Simulation summary

The (101) facet of delta′-Ti₂N was studied in DFT (PBEsol), where its vacuum work function equals 2.91 eV.

The (111) facet of OsGa₂ (No. 70) was studied in r²SCAN+rVV10, where its vacuum work function equals 4.61 eV.

OsPPo (No. 14) was studied in r2SCAN meta-GGA, where its calculated energy gap equals 0.83 eV.

Within r²SCAN+rVV10, AuAlF8 (Pccn) is found to have a calculated energy gap of 2.03 eV.

Within r2SCAN meta-GGA, SrY2Si3O10 (P-1) is found to have a net magnetization of 0.00 μB per atom.

Within r2SCAN meta-GGA, Ti4Pt2CN2 (P-3m1) is found to have a ΔHf of -1.32 eV per atom.

SmNiO₃ (No. 62) was studied in r²SCAN+U (remark: 4f moments left out), where its net magnetization equals 0.20 μB per atom.

ordered In₀.₇₅Ga₁.₂₅O₃ (No. 230) was studied in r2SCAN meta-GGA, where its theoretical density equals 6.62 g/cc, its energy relative to competing phases equals 44 meV per atom and its cohesive energy equals 4.73 eV per atom.

Within r2SCAN meta-GGA, EuBO₃ (No. 167) is found to have an atomic volume of 12.7 Å^3/atom. In the lab, EuBO3 (P-1) shows a volume of 11.64 Å³/atom (diffraction).

ordered Mg₀.₅Hg₀.₅Te (No. 122) was studied in r²SCAN+rVV10, where its Eb (hydrogenic donor) equals 11.1 meV, its aB* of a hydrogen-like donor equals 50.7 angstrom and its static relative permittivity εr screening a point charge equals 12.8.

NiAuBe (No. 99) was studied in r²SCAN+rVV10, where its atomic volume equals 11.7 Å^3/atom.

Pt₂InP (No. 115) was studied in r²SCAN+rVV10, where its net magnetization equals 0.00 μB per atom.

Cd₂GeTe₄ (No. 111) was studied in r²SCAN+rVV10, where its ΔHf equals -0.28 eV per atom.

Within r2SCAN meta-GGA, Ni3Ir3B5 (Cmcm) is found to have a ΔHf of -0.16 eV per atom.

ZrSi₃S₈ (No. 14) was studied in r²SCAN+rVV10, where its modulus of elasticity in shear equals 15 GPa and its Young's modulus equals 37 GPa.

ordered Mg₀.₅Hg₀.₅SiO₃ (No. 15) was studied in DD-RSH-CAM with spin-orbit coupling, where its calculated energy by which the lowest direct gap exceeds the band gap with the DD-RSH-CAM functional equals 0.18 eV.

The (010) facet of GeIrO₄ (No. 65) (slab: large) was studied in r2SCAN meta-GGA, where its meta-GGA (r2SCAN) adsorption energy for *O equals 2.64 eV, its r²SCAN adsorption energy of OOH equals 3.30 eV and its E_ads(O) − E_ads(OOH) (r²SCAN) equals -0.66 eV.

ordered NaGa₀.₅Al₀.₅Se₂ (No. 121) was studied in HSEsol, where its net magnetization equals 0.00 μB per atom.

Fe₇N₂ (No. 20) was studied in r2SCAN meta-GGA, where its atomic volume equals 10.7 Å^3/atom.

The (210) surface of TiCuGe (Pnma) was studied in r2SCAN meta-GGA, where its vacuum work function equals 4.56 eV.

Au17InAl18S36 (Amm2) was studied in B3LYP, where its ΔHf equals -0.92 eV per atom.

NaLaSiO₄ (No. 62) was studied in PBEsol, at the ground state's structure, where its estimated depth of the Ce³⁺ 5d level below the conduction band edge equals 0.09 eV.

Ca₃Pd₁₅Ag₂ (No. 65) was studied in r2SCAN meta-GGA, where its modulus of elasticity in shear equals 38 GPa and its Young's modulus equals 104 GPa.

Be₇C₂N₂ (No. 227) was studied in G₀W₀@r²SCAN, where its calculated minimum direct band gap (G0W0+SOC) equals 2.78 eV and its calculated Eg,dir − Eg (G0W0+SOC) equals 0.00 eV.